| Compound | Symmetry | Theory | Remark | Calculated least direct gap [eV] | measured |
|---|---|---|---|---|---|
| GaSCl | Pnma | HSE06 | - | 4.23 | - |
| (HF)$_3$(NF$_3$) | No. 4 | r2SCAN+D4 | - | 7.55 | - |
| CuPS3 | P42/mnm | HSE06 | - | 2.40 | band gap 2.2 eV (298 K, UV-vis diffuse reflectance) |
| CdZnGe2O6 | P21/c | r²SCAN | - | 2.32 | - |
| CsF$_3$ | No. 140 | HSE06 | - | 4.50 | - |
| α-LaS$_2$ | - | r²SCAN | - | 1.42 | - |
| Ba4As2O | I4mm | HSE06 | - | 1.23 | - |
| (H3O)GeCl3 | R3 | HSE06 | - | 4.18 | - |
| SmAgSe2 | P3m1 | HSE06 | 4f levels left out | 2.55 | - |
| cubic Na$_3$SbSe$_4$ | - | HSE06 | - | 1.99 | - |
| RbBrCl | I4/mmm | HSE06 | - | 3.32 | - |
| Ba2PCl | R-3m | HSE06 | - | 1.90 | - |
| SiPCl | P3m1 | HSE06 | - | 3.55 | - |
| CsRbSnO2 | P21/m | HSE06 | - | 2.55 | - |
| KLiO | No. 198 | r2SCAN+rVV10 | - | 4.22 | - |
| Sr$_2$P$_2$Se$_6$ | No. 14 | HSE06 | - | 3.18 | - |